Q: What does DFT-PBE give for CsFe2O3(OH) in Ama2?
A: The theoretical least direct gap is 1.45 eV.

Task: estimate the DFT-r2SCAN result for hexagonal Ga2Au2Sb in P63/mmc.
Answer: formation energy -0.14 eV/atom

Task: estimate the DFT-r2SCAN result for Ca2Fe3O8 in P-1.
Answer: largest atomic moment 3.03 μB, magnetisation 0.00 T and lead of parallel spins over the best other order -164.4 meV per magnetic atom

Task: estimate the DFT-HSE06 result for β-Hg3K2Ge2S8.
Answer: theoretical band gap 2.33 eV
Experiment gives it a band gap of 2.7 eV.

Q: What does r2SCAN+D4 give for trigonal HfMoO7Te in P-3?
A: The volume is 16.7 Å³/atom.

Q: What does DFT (LDA) give for tetragonal Cu2BaAs2 in I4/mmm?
A: The density is 7.19 g/cm³ and the states at Fermi level is 0.45 per eV per atom.

Q: What does DFT-r2SCAN give for cubic Fe4Ni5S8 in F-43m?
A: The formation energy is -0.48 eV/atom.

Task: estimate the DFT-HSE06 result for Y2BeB2O7 in P-421m.
Answer: net magnetic moment 0.00 μB/atom

Q: What does vdW-DF3-opt2 give for monoclinic SnRb2Br6 in C2/m?
A: The density is 4.29 g/cm³.

Task: estimate the r2SCAN+rVV10 result for tetragonal MnYSi in P4/nmm.
Answer: formation energy -0.69 eV/atom

Q: What does r2SCAN+rVV10 give for monoclinic Sn2Sc3Rb3Se10 in C2/m?
A: The formation energy is -1.38 eV/atom.

Task: estimate the DFT-r2SCAN result for orthorhombic PbCs2O3 in Cmcm.
Answer: formation energy -1.35 eV/atom

Q: What does DFT-r2SCAN give for orthorhombic AgYbSb in Pnma?
A: The volume is 24.3 Å³/atom.
Measurements on it find a volume of 24.57 Å³/atom (diffraction).

Task: estimate the DFT-r2SCAN result for tetragonal IrAcSi3 in I4mm.
Answer: density 8.80 g/cm³, energy above competing phases -88 meV/atom, cohesive energy 5.75 eV/atom and states at Fermi level 0.31 per eV per atom

Task: estimate the DFT-PBE result for orthorhombic PdNiMn in Imm2.
Answer: largest atomic moment 3.41 μB, magnetisation 0.00 T, size of the spin polarisation at Fermi level 0.0 % and lead of parallel spins over the best other order -203 meV per magnetic atom

Task: estimate the r2SCAN+U result for triclinic Co3P2O10H2 in P-1.
Answer: density 3.92 g/cm³

Task: estimate the r2SCAN+U+rVV10 result for monoclinic Al2FeI8 in C2/m.
Answer: largest atomic moment 3.66 μB, magnetisation 0.00 T and lead of parallel spins over the best other order -1 meV per magnetic atom

Q: What does r2SCAN+U give for LiAlCrVO7 in P1?
A: The volume is 11.0 Å³/atom.

Task: estimate the PBEsol against the same structure result for HP-Bi2O3 in P31c (compare: structure).
Answer: energy in PBEsol above the lower structure in its try's report 34 meV per atom

Q: What does DFT-r2SCAN give for cubic K2Ge2O5 in P-43m?
A: The volume is 19.0 Å³/atom.

Task: estimate the r2SCANh result for InGaTe2 in C2/m.
Answer: theoretical band gap 1.19 eV

Q: What does r2SCAN+U+rVV10 give for monoclinic MnBiF8 in C2?
A: The density is 5.20 g/cm³ and the energy above competing phases is 92 meV/atom.

Task: estimate the DD-RSH-CAM result for rhombohedral NaPF6 in R3.
Answer: theoretical band gap 15.74 eV

Task: estimate the DFT-r2SCAN result for tetragonal BaLiPO4 in I-4.
Answer: shear modulus 29 GPa and Young's modulus 75 GPa

Task: estimate the HSEsol result for tetragonal ZnCuRbTe2 in I-4m2.
Answer: theoretical band gap 1.82 eV

Task: estimate the DFT-r2SCAN result for GdNi3 in R-3m.
Answer: volume 14.3 Å³/atom
Experimentally, it has a volume of 14.70 Å³/atom (diffraction).

Q: What does DFT-r2SCAN give for rhombohedral MnCaO2 in R-3m?
A: The density is 4.33 g/cm³, the energy above competing phases is 46 meV/atom and the cohesive energy is 5.26 eV/atom.

Q: What does DFT-r2SCAN give for tetragonal Hg4PdNi in P4/mmm?
A: The density is 12.84 g/cm³, the cohesive energy is 1.81 eV/atom and the states at Fermi level is 0.55 per eV per atom.

Q: What does DFT-r2SCAN give for monoclinic TcCuLa2O6 in P21/c?
A: The largest atomic moment is 1.58 μB, the magnetisation is 0.00 T and the lead of parallel spins over the best other order is -117 meV per magnetic atom.

Task: estimate the DFT-r2SCAN result for monoclinic Al2GaIn3O9 in Cm.
Answer: density 6.12 g/cm³ and cohesive energy 5.20 eV/atom

Q: What does the RPA on the volume (on PBEsol's orbitals) give for Rb4I3Br in Cmmm?
A: The volume by the RPA is 46.52 Å³ per atom.

Task: estimate the r2SCAN+rVV10 result for TcO(SeO3) in P21/m.
Answer: density 5.47 g/cm³, energy above competing phases 103 meV/atom and cohesive energy 4.61 eV/atom